Simulation summary

At the HSE level, SiSSe (space group No. 24) shows a theoretical minimum direct band gap of 3.604 eV. In experiments on unstrained Cu2ZnSnSe4 (tetragonal (kesterite or stannite), I-4), the band gap is 0.95 eV (300 K, spectroscopic ellipsometry). At the B3LYP level, kesterite Cu2ZnSnSe4 (space group I-4) (-0.5% biaxial strain in the (100) plane) shows a theoretical minimum direct band gap of 1.055 eV. At the HSE03 level, ordered Mg0.25Cd0.5Hg0.25Te (space group No. 38) shows a theoretical minimum direct band gap of 1.030 eV. According to HSE, Cd4BeTe5 (space group No. 160) ([0001] axis strained by +2%, remaining dimensions unchanged) has a theoretical minimum direct band gap of 1.602 eV.